At the HSEsol level, Li2PbF6 (P321) shows a formation energy of -2.48 eV per atom.
At the r2SCAN level, Ti3VC2N2 (I4/mmm) shows a formation energy of -1.35 eV per atom.
According to r2SCAN+rVV10, Ba7O4I6 (P-1) has a formation energy of -2.46 eV per atom.
At the r2SCAN level, CaBeGe (P6_3/mmc) shows a formation energy of -0.49 eV per atom.
According to r2SCAN, HfTi7C (P3m1) has a formation energy of -0.19 eV per atom.
According to r2SCAN+rVV10, RbCa(OH)3 (R3c) has a formation energy of -1.80 eV per atom.
At the r2SCAN level, LiAgGa2Te4 (I-4) shows a formation energy of -0.54 eV per atom.
At the r2SCAN+D4 level, BF3 (boron(III) fluoride) (R-3c) shows a formation energy of -3.00 eV per atom.
At the HSEsol level, Cu2PdCl4 (P1) (treated as non-magnetic) shows a formation energy of -0.63 eV per atom.
According to r2SCAN, CsCr3O8 (P-3) has a formation energy of -2.07 eV per atom.
At the PBE level, Ca5Ni2B3N5 (P4mm) shows a formation energy of -0.94 eV per atom.
At the r2SCAN level, V5O11 (C2) shows a formation energy of -2.50 eV per atom.
According to r2SCAN+rVV10, AgMnTe2 (P4/mmm) has a formation energy of -0.27 eV per atom.
According to r2SCAN, MgBe4B3 (P4/mmm) has a formation energy of 0.00 eV per atom.
According to r2SCAN, CaFe4Al8 (I4/mmm) has a formation energy of -0.30 eV per atom.
At the PBEsol level, Ra2AcBiO6 (Fm-3m) shows a formation energy of -2.33 eV per atom.
According to r2SCAN, Ni2CuAl (Fm-3m) has a formation energy of -0.36 eV per atom. As measured, Ni2CuAl (alloy, Pm-3m) has a formation enthalpy of -155.6 kJ/mol (high-temperature direct reaction calorimetry).
At the r2SCAN level, ReMn7N2 (P4/mmm) shows a formation energy of -0.24 eV per atom.
At the r2SCAN level, CsAgAs2O6 (P1) shows a formation energy of -1.29 eV per atom.
At the r2SCAN level, K2PtBr4 (potassium bromoplatinite) (P4/mmm) shows a formation energy of -1.30 eV per atom. When it is measured, the formation enthalpy is -923.4 kJ/mol.
According to PBE, Gd2HfTaN4 (P2/m) has a formation energy of -1.50 eV per atom.
At the r2SCAN level, elpasolite Rb2NaAlF6 (Fm-3m) shows a formation energy of -3.46 eV per atom.
According to r2SCAN, monoclinic trisodium hexafluoroaluminate has a formation energy of -3.37 eV per atom. In experiments on Na3AlF6 (P21/c), the formation enthalpy is -3312 kJ/mol (298 K, Kubaschewski's thermochemical tables).
At the r2SCAN+rVV10 level, CuS2Cl6 (P-1) shows a formation energy of -0.45 eV per atom.
According to r2SCAN, MnGa3 (Pm-3m) has a formation energy of -0.04 eV per atom.
According to r2SCAN, MnNi2Zn (Fm-3m) has a formation energy of -0.28 eV per atom.
According to r2SCAN+D4, 1T-HfTe2 (P-3m1) has a formation energy of -0.99 eV per atom.
At the r2SCAN+rVV10 level, Fe2RuCl6 (P-1) shows a formation energy of -0.98 eV per atom.
At the r2SCAN+rVV10 level, Mg2ZnSb2 (P3m1) shows a formation energy of -0.33 eV per atom.
According to PBE, CsRbAu2 (R-3m) has a formation energy of -0.28 eV per atom.
According to r2SCAN+rVV10, GeSi3As (P-3m1) has a formation energy of -0.01 eV per atom.
According to r2SCAN, Y2VReN6 (R3) has a formation energy of -1.06 eV per atom.